| Formula | Space group | Case | Method | Remark | Result | experiment |
|---|---|---|---|---|---|---|
| GaAl4P2As3 | Imm2, No. 44 | - | vdW-DF-cx | doubtful | electron effective mass 0.37 mₑ | - |
| NaSrAs | F-43m, No. 216 | - | TM | - | theoretical bandgap energy 1.45 eV | - |
| Ti6O | P-31m, No. 162 | +2.4% uniaxial deformation along [0001] | r²SCAN | - | unit-cell parameter a 5.077 angstrom; unit cell dimension c 4.840 angstrom; ρ 4.659 g/cm³; ⟨d_NN⟩ 2.099 angstrom; shortest O–X distance (X in the first shell) 2.099 angstrom; longest O–neighbour distance in the first coordination sphere 2.099 angstrom | unstrained Ti6O (P-31m): a = 5.13, c = 4.74 Å (diffraction) |
| ZrTi2MoGe2 | P4mm, No. 99 | - | HSE | - | density of states N(E) averaged over approximately E_F ± 0.2 eV 0.451 states/eV per atom | - |
| Zr3O2S | P63/mmc, No. 194 | - | GGA-PBEsol | - | K_0 193 GPa | - |
| Cs2KNaOI2 | Immm | +1.2% biaxial strain in the (001) plane | B3LYP+SOC | - | theoretical minimum direct band gap 3.088 eV | - |
| Mg2ZnCdPt2O8 | Imm2, No. 44 | - | GGA-PBEsol | - | volume per atom 11.6 Å^3/atom | - |
| Ag2CdSnS4 | Pm, No. 6 | +4.5% strain along the [100] axis, no transverse cell relaxation | HSE12s | - | theoretical bandgap energy 0.58 eV | - |